Calculated properties

With MS0, we obtain for In3Ga2As3PSb in Cm (remark: doubtful: it includes the strain energy of another functional's geometry) a ΔE_f of -0.20 eV/atom. Calculations on SrCaIrPtSn4 in Amm2, #38 with DFT-r2SCAN yield a ρ_calc of 8.689 g/cc, a mean nearest-neighbor separation of 2.844 angstrom, a lattice parameter a of 7.666 angstrom, a b-axis lattice constant of 4.367 angstrom, a c-axis lattice parameter of 11.30 angstrom and an average nearest-neighbor distance around Sr (CN = 13) of 3.449 angstrom. Calculations on Mn7VB8 in Cc, #9 (dopants far apart) with DFT-PBEsol yield a DOS near E_F (about ±0.4 eV) of 0.744 states/eV per atom, a spin polarisation of the electronic states near the Fermi level of 26.30 %, a net magnetic moment of the simulation cell (spin only) of 17.93 μ_B, a highest spin moment of any atom of 1.440 μ_B and an energy of the pair relative to the two isolated defects of 0.052 eV. Calculations on a P_S center (site 3 of 6) in Sb3AsS6 in P2_1/m, #11 (1/24 substitution) with HSE06+D3(BJ) (remark: doubtful: it includes the strain energy of another functional's geometry) yield a substitution energy of 1.72 eV. Calculations on Cd2Zn5S5Se2 in R3m, #160 with DFT-r2SCAN yield a ΔE_f of -0.88 eV/atom. Calculations on In8BiAs9 in R3m, #160 (dopants far apart) with r2SCAN+D3(BJ) (remark: doubtful) yield a net magnetic moment of the simulation cell (spin only) of 0.250 μ_B and a highest spin moment of any atom of 0.023 μ_B. In experiments on CaAlSiO4F (C2/c), the volume is 10.75 Å³/atom (diffraction). Calculations on CaAlSiO4F in C2/c, #15 with PBE0 yield an atomic volume of 10.8 Å3/atom. Calculations on the (100) surface of Ba3SiCl2 in Immm (11.7 Å film) with DFT (LDA) (remark: doubtful: it includes the strain energy of another functional's geometry) yield a surface energy σ of 0.59 J/m². With r2SCAN+D3(BJ)-ATM, we obtain for a P_S center in tolovkite (IrSbS) in P2_13, #198 (1/8 substitution) a substitution energy of 0.89 eV. With CAM-B3LYP, we obtain for K3HWOS4 in Pmn2_1, #31 a calculated maximum gap around the Fermi energy of 6.320 eV and a calculated gap between the highest occupied and lowest unoccupied levels of 6.320 eV. Calculations on Cl substituting for P (7-fold site) in Sc2Ru12P7 in P-6 (1 in 14) with DFT-HSE06 yield a substitution energy of 4.12 eV. Calculations on an O_i× center in Fe4RhPt in F-43m, #216 (24-atom supercell) with DFT-PBEsol yield a DOS near E_F (about ±0.4 eV) of 1.056 states/eV per atom, a spin polarisation of the electronic states near the Fermi level of 19.70 %, a net magnetic moment of the simulation cell (spin only) of 36.84 μ_B and a highest spin moment of any atom of 2.348 μ_B. With DFT-r2SCAN, we obtain for a (100) film of CaZn2AlSi (approximately 12 Å in thickness, {100}-oriented in the parent tetragonal frame, strontium in place of the outermost calcium) a work function φ of 3.66 eV. With DFT-r2SCAN, we obtain for the (100) surface of SrPdZnGe2 in I-4m2 (8.5 Å film) a surface energy σ of 1.01 J/m². With DFT-PBEsol, we obtain for a Mn_Ga center in D03 Fe3Ga (1/8 substitution) a DOS near E_F (about ±0.4 eV) of 1.036 states/eV per atom, a spin polarisation of the electronic states near the Fermi level of -10.29 %, a net magnetic moment of the simulation cell (spin only) of 47.65 μ_B and a highest spin moment of any atom of 2.486 μ_B. Calculations on a Cu_Sn× center (next to 2 Au, 2 Cu and 8 Pd) in Pd6AuCu2Sn3 in Pmmm, #47 (24-atom supercell, elemental reference states) with PET-OMat-S (machine-learned potential) yield an energy of formation of 0.60 eV. Calculations on In substituting for Sc (site 3 of 3) in Sc5Ti3N8 in R-3m (1 in 10) with DFT-r2SCAN yield a DOS near E_F (about ±0.4 eV) of 0.273 states/eV per atom. Calculations on RuS in P4/nmm, #129 with r2SCAN+rVV10+SOC yield an atomic volume of 17.9 Å3/atom. Experiment gives GeP (C2/m) a formation enthalpy of -21 kJ/mol (298.15 K). With BEEF-vdW, we obtain for GeP in R3m, #160 (remark: doubtful: it includes the strain energy of another functional's geometry) a ΔE_f of 0.01 eV/atom. Calculations on Sc2Cu2Hf2AsS7 in Pmc2_1, #26 (dopants far apart) with DFT-r2SCAN (remark: doubtful: the cell, or its vacuum, may be too small for this result) yield an energy of the pair relative to the two isolated defects of -0.026 eV. Calculations on IrPtNi3Al5 in P4mm, #99 with SevenNet-0 (machine-learned potential) yield a lowest Γ-point phonon frequency excluding acoustic modes (imaginary reported as negative) of -26.22 1/cm. With PET-OMAD-S (machine-learned potential), we obtain for the (100) surface of Zr2NbSi2 in P4/mbm (10.3 Å film) a surface energy σ of 2.45 J/m². With DFT-r2SCAN, we obtain for BeHgZn3Te5 in Imm2, #44 an atomic volume of 28.6 Å3/atom. With rev-vdW-DF2, we obtain for Sb substituting for S in Ga2SeS in R3m (1 in 7) a substitution energy of 1.97 eV. Calculations on an In_Ga center in Mg2Pt3Ga2 in R-3m, #166 (1/14 substitution) with r2SCAN+D3(BJ) yield a DOS near E_F (about ±0.4 eV) of 0.223 states/eV per atom. With r2SCAN+rVV10, we obtain for an O_i× center in TaNi6Ga in P-6m2, #187 (24-atom supercell) a DOS near E_F (about ±0.4 eV) of 0.541 states/eV per atom. Calculations on AlIn2Se3 in P1, #1 with r2SCAN+D3(BJ) yield an atomic volume of 27.9 Å3/atom. Calculations on Ti8C5 in R-3m, #166 with SCAN yield a DOS near E_F (about ±0.4 eV) of 0.467 states/eV per atom. Calculations on a V_N× center in Zr3NO in R-3, #148 (30-atom supercell, elemental reference states) with MACE-MPA-0 (machine-learned potential) yield an energy of formation of 3.35 eV. Calculations on a V_Cr× center in Mn2Cr3GaS8 in R-3m, #166 (28-atom supercell) with DFT-PBEsol yield a net magnetic moment of the simulation cell (spin only) of 2.032 μ_B and a highest spin moment of any atom of 3.580 μ_B. Calculations on Sr2Ca2Zn3 in R-3m, #166 with HSE12 yield a DOS near E_F (about ±0.2 eV) of 0.492 states/eV per atom. Calculations on Li2InSbSe4 in I-4m2, #119 with WC yield a DOS near E_F (about ±0.4 eV) of 0.155 states/eV per atom.